Simulation summary

At the HSE06@PBE level, Sn₃SiO₈ (space group R3̄, no. 148) (+1.6% equibiaxial strain in (0001)) shows a computed minimum vertical band gap of 2.769 eV.
According to TASK, Ga₈Se₇S (space group P3m1, no. 156) (-2.4% equibiaxial strain in (0001)) has a computed minimum vertical band gap of 2.673 eV.
At the optB88-vdW level, cesium strontium chloride (CsSrCl₃) (space group Cm, no. 8) ([100] axis strained uniaxially by -1.5%) (remark: doubtful) shows a computed minimum vertical band gap of 5.188 eV.
At the GW (G₀W₀@PBE) level, CuAu-ordered AlGaN₂ (-1.5% equibiaxial strain in (110)) shows a computed minimum vertical band gap of 4.129 eV.
According to PBEsol, MgCaB₈ (space group Pmn2₁, no. 31) (remark: doubtful: the gap is so narrow that the bands may be crossed or inverted) has a computed minimum vertical band gap of 1.169 eV.
According to HSE06@PBE, Cd₅SeTe₄ (space group I4̄, no. 82) ([110] axis strained uniaxially by +4.5%) has a computed minimum vertical band gap of 1.287 eV. In experiments on unstrained Cd5SeTe4 (alloy, F-43m), the band gap is 1.43 eV (photoluminescence).
At the HSE03 level, a sheet of ZrSnSSe3 (+3.6% uniaxial strain along a shortest lattice vector, other dimensions held) (remark: doubtful: the gap is so narrow that the bands may be crossed or inverted) shows a computed minimum vertical band gap of 0.581 eV.
According to rev-vdW-DF2, MoWSSe₃ (space group P3m1, no. 156) has a computed minimum vertical band gap of 1.010 eV.
At the PBE level, Sn₃Ge₄Te₇ (space group C2/m, no. 12) (+1.5% equibiaxial strain in (010)) (remark: doubtful: the gap is so narrow that the bands may be crossed or inverted) shows a computed minimum vertical band gap of 0.108 eV.
According to PBE, B1 indium nitride (remark: doubtful: the gap is so narrow that the bands may be crossed or inverted) has a computed minimum vertical band gap of 0.931 eV. In experiments on InN (P63mc), the band gap is 0.7 eV (300 K, direct).
According to HSE06, TiSiC2 (space group P63mc) (+3% biaxial strain in the (0001) plane, other dimensions held) has a computed minimum vertical band gap of 1.930 eV.
At the HSE06@PBE level, HgCd₅S₅Se (space group P3m1, no. 156) (under an applied pressure of 0.5 GPa) shows a computed minimum vertical band gap of 1.292 eV.
At the HSEsol level, Si₆Ge₅C (space group Cm, no. 8) (+1.8% [001]/[010] shear strain) shows a computed minimum vertical band gap of 0.963 eV.
At the r²SCAN+D4 level, I-AuBr (space group I41/amd) (+3% biaxial strain in the (001) plane) shows a computed minimum vertical band gap of 2.054 eV.
According to PBEsol, ScCu2InO4 (space group P2/m) (-4.5% uniaxial strain along [100], other dimensions held) has a computed minimum vertical band gap of 1.466 eV.
At the HSE06@PBE level, a 2D sheet of Mg₂GeBr₆ (constrained to the Mg₂SnBr₆ lattice) shows a computed minimum vertical band gap of 4.261 eV.
At the HSE06@PBE level, TaLi₂AsO₆ (space group R3, no. 146) (+2.4% biaxial (0001) strain at constant perpendicular cell length) shows a computed minimum vertical band gap of 4.476 eV.
At the PBE0@PBE level, Sn₅PbO₆ (space group P4mm, no. 99) shows a computed minimum vertical band gap of 2.802 eV.
At the r2SCAN level, AgBa₂O₆I (space group Fm3̄m, no. 225) (under an applied pressure of 9 GPa) (remark: doubtful: the gap is so narrow that the bands may be crossed or inverted) shows a computed minimum vertical band gap of 0.062 eV.
According to r²SCAN+rVV10, WSSe (space group P6̄m2, no. 187) has a computed minimum vertical band gap of 1.085 eV. As measured, WSSe (alloy, P63/mmc) has an optical gap of 1.77 eV (1 layer, micro-photoluminescence peak).
At the PBEsol level, akimotoite (magnesium metasilicate) (space group R3̄, no. 148) (+1.5% equibiaxial strain in (0001)) shows a computed minimum vertical band gap of 5.674 eV. Experimentally, unstrained MgSiO3 (enstatite, Pbca) has a band gap of 8.8 eV (300 K, normal-incidence specular reflectance).
According to PBEsol0, Si₃GeP₄SeO (space group P1, no. 1) has a computed minimum vertical band gap of 2.546 eV.
At the PBE level, Pb₂SeTe (space group R3̄m, no. 166) (constrained to the Sn₂SeTe lattice) shows a computed minimum vertical band gap of 0.444 eV. Experimentally, unstrained PbSe0.5Te0.5 (alloy, Fm-3m) has a band gap of 0.3 eV (300 K, optical gap).
At the HSE06@PBE level, SnSi₃O₈ (space group C2/m, no. 12) shows a computed minimum vertical band gap of 5.364 eV.